DFT results

Calculations on Ca8PbZn7O16 (Cm) with r2SCANh yield a net spin moment of 0.00 Bohr magnetons per atom.

With r2SCAN+rVV10, we obtain for Nb2Te3 (P21/m) a net spin moment of 0.00 Bohr magnetons per atom.

With r2SCAN+rVV10, we obtain for K3Ca2Cl7 (I4/mmm) a net spin moment of 0.00 Bohr magnetons per atom.

With HSE06, we obtain for YSc2N3 (P-3m1) a net spin moment of 0.00 Bohr magnetons per atom.

Calculations on Ba4Mn3TiO12 (R-3m) with r²SCAN yield a net spin moment of 0.00 Bohr magnetons per atom.

With r2SCAN+rVV10, we obtain for Zr4O5N2 (Cm) a net spin moment of 0.00 Bohr magnetons per atom.

With HSE06+D3, we obtain for PtGeSe (Pca21) a net spin moment of 0.00 Bohr magnetons per atom.

With r2SCAN+D3, we obtain for Nb3Te2 (I4/mmm) a net spin moment of 0.00 Bohr magnetons per atom.

With r²SCAN, we obtain for Ba2Cu2S3 (C2/m) a net spin moment of 0.00 Bohr magnetons per atom.

Calculations on BaAg2 (Imma) with r²SCAN yield a net spin moment of 0.00 Bohr magnetons per atom.

Calculations on Tm3Au3Bi4 (I-43d) with r²SCAN (remark: 4f moments left out) yield a net spin moment of 0.00 Bohr magnetons per atom.

With BEEF-vdW, we obtain for CaGdO2 (R-3m) a net spin moment of 0.00 Bohr magnetons per atom.

With r²SCAN, we obtain for fcc La (Fm-3m) a net spin moment of 0.00 Bohr magnetons per atom.

Calculations on TlAgTe (I4/m) with r2SCAN+rVV10 yield a net spin moment of 0.00 Bohr magnetons per atom.

With r²SCAN, we obtain for NbNi3 (Pmmn) a net spin moment of 0.00 Bohr magnetons per atom.

With r2SCANh, we obtain for Mg15CdZn8Se16S8 (P1) a net spin moment of 0.00 Bohr magnetons per atom.

With r²SCAN, we obtain for HfNb3 (Immm) a net spin moment of 0.00 Bohr magnetons per atom.

Calculations on MgFeIr (Cmcm) with r²SCAN yield a net spin moment of 0.00 Bohr magnetons per atom.

With r²SCAN, we obtain for Ba4Fe4O11 (Cmmm) a net spin moment of 0.00 Bohr magnetons per atom.

With r²SCAN, we obtain for Lu7TiNb8C16 (P-1) a net spin moment of 0.00 Bohr magnetons per atom.

Calculations on Bi2SeS2 (Pnma) with r²SCAN yield a net spin moment of 0.00 Bohr magnetons per atom.

Calculations on Na6Hf2O7 (C2/c) with r2SCAN+rVV10 yield a net spin moment of 0.00 Bohr magnetons per atom.

With r2SCAN+rVV10, we obtain for Mn3FeCo4 (P4/mmm) a net spin moment of 2.14 Bohr magnetons per atom.

With r²SCAN, we obtain for YFe2Al (P63/mmc) a net spin moment of 0.00 Bohr magnetons per atom.

Calculations on Hf36ZnSi17C18 (P-6m2) with r²SCAN yield a net spin moment of 0.00 Bohr magnetons per atom.

Calculations on KSCN (Pnma) with r²SCAN yield a net spin moment of 0.00 Bohr magnetons per atom.

Calculations on CrNi6In (P4/mmm) with r²SCAN (remark: the magnetic order is undecided) yield a net spin moment of 0.17 Bohr magnetons per atom.

With r²SCAN, we obtain for KZn2F6 (P-31m) (remark: the magnetic order is undecided) a net spin moment of 0.11 Bohr magnetons per atom.

Calculations on GdF3 (Fm-3m) with r²SCAN (remark: the magnetic order is undecided) yield a net spin moment of 1.75 Bohr magnetons per atom. As measured, GdF3 (Pnma) has a saturation moment per atom of 1.75 μB (powder, 2 K, VSM magnetometry).

Calculations on Ag4BiZn7In4Te16 (I-4) with HSEsol yield a net spin moment of 0.00 Bohr magnetons per atom.

With r²SCAN, we obtain for TbFe4B (P6/mmm) (remark: 4f moments left out) a net spin moment of 1.40 Bohr magnetons per atom.

Calculations on ordered CdTe0.25S0.75 (I-42m) with r²SCAN yield a net spin moment of 0.00 Bohr magnetons per atom.